LiCl (Pm-3m); PBE; calculated VBM–CBM gap: 4.39 eV [lab value: LiCl (rock salt, Fm-3m): band gap 9.4 eV (mostly low-temperature values)]
zincblende gallium(III) phosphide; PBE0; calculated VBM–CBM gap: 3.03 eV [lab value: band gap 2.24 eV (sphalerite, 298 K)]
ordered Sc$_{0.8}$Al$_{0.2}$N (Immm, no. 71); HSE03; calculated VBM–CBM gap: 1.07 eV
ordered Sn$_{0.25}$Ge$_{0.75}$Se (Pm, no. 6), +1.5% [010] uniaxial strain, lateral dimensions fixed; HSE06@PBE; calculated VBM–CBM gap: 1.22 eV
ordered Sn$_{0.25}$Ge$_{0.625}$Si$_{0.125}$ (Pm, no. 6), +4.5% [100] uniaxial strain; HSE06 (remark: doubtful: the step to a band edge, which was taken from another method's bands, may not hold here); calculated VBM–CBM gap: 0.23 eV
TiSe$_2$O$_6$ (P2$_1$/c, no. 14), under biaxial strain of +3% in the (100) plane, other dimensions fixed; PBE; calculated VBM–CBM gap: 2.42 eV
Fe$_4$As (Pm$\bar{3}$m, no. 221); PW91; calculated VBM–CBM gap: 0.00 eV
CaPb$_2$Zr$_3$O$_9$ (P4mm, no. 99); optB88-vdW; calculated VBM–CBM gap: 2.64 eV
Sr$_2$TiPbO$_6$ (P4/mmm, no. 123); HSE06; calculated VBM–CBM gap: 1.13 eV
MnP-type nickel monosilicide (Pnma, no. 62), sheared by +4.5% between the [100] and [001] axes; PBE; calculated VBM–CBM gap: 0.00 eV [lab value: unstrained NiSi (Pnma): band gap 0 eV (metallic, no gap)]
L10 MnNi (P4/mmm, no. 123), at 9 GPa; PBE; calculated VBM–CBM gap: 0.00 eV [lab value: MnNi (L1_0, P4/mmm) at ambient pressure: band gap 0 eV (a metal, no gap)]
corundum-type gallia, sheared by +3% between the [0001] and [1$\bar{1}$00] axes; HSE06@PBE; calculated VBM–CBM gap: 4.39 eV [lab value: unstrained Ga2O3 (α, corundum, R-3c): band gap 5.1 eV]
ordered W$_{0.5}$Mo$_{0.5}$S$_2$ (P$\bar{3}$m1, no. 164); PBE0@PBE; calculated VBM–CBM gap: 1.93 eV [lab value: W0.5Mo0.5S2 (alloy, P63/mmc): band gap 1.4 eV (photoluminescence at ambient conditions)]
BaS2 (Cmcm); PBE; calculated VBM–CBM gap: 1.28 eV [lab value: BaS2 (C2/c): band gap 2.72 eV (nanostructure, diffuse reflectance)]
Al4Te2SeS (P3m1), +0.8% biaxial strain in the (0001) plane; PBEsol; calculated VBM–CBM gap: 0.77 eV
β-antimony tritelluride (C2/m, no. 12); r²SCAN+D4 (remark: doubtful: the k-points may have missed a band edge, or a crossing of bands); calculated VBM–CBM gap: 0.15 eV [lab value: Sb2Te3 (R-3m): band gap 0.3 eV (300 K)]
Pb3HfSn2O9 (P4/mmm), at 5 GPa; HSE06@PBE; calculated VBM–CBM gap: 3.48 eV
Al$_2$AsPO$_8$ (I$\bar{4}$, no. 82), biaxial ε$_∥$ = +2.4%, (001) plane; HSE06@PBE; calculated VBM–CBM gap: 6.60 eV
CaMgNF (I$\bar{4}$m2, no. 119); HSE06@PBE; calculated VBM–CBM gap: 1.99 eV
lithium iodate (LiIO$_3$) (P6$_3$, no. 173), +3% [0001] uniaxial strain, lateral dimensions fixed; HSE06; calculated VBM–CBM gap: 4.73 eV [lab value: unstrained LiIO3 (P63): band gap 4.37 eV (room-temperature experimental gap)]
SnSi$_2$Ge$_3$ (Imm2, no. 44), -0.5% [001] uniaxial strain; PBEsol; calculated VBM–CBM gap: 0.19 eV
La$_2$TaPO$_8$ (Cm, no. 8); PBEsol0; calculated VBM–CBM gap: 4.73 eV
NiAl$_2$ (Immm, no. 71); LDA; calculated VBM–CBM gap: 0.00 eV
ordered In$_{0.5}$Ga$_{0.5}$P (P3m1, no. 156), at 6 GPa; GW (G0W0@PBE); calculated VBM–CBM gap: 1.76 eV [lab value: In0.5Ga0.5P (alloy, F-43m) at ambient pressure: band gap 1.9 eV (298 K, direct, disordered, lattice-matched to GaAs, spectroscopic ellipsometry)]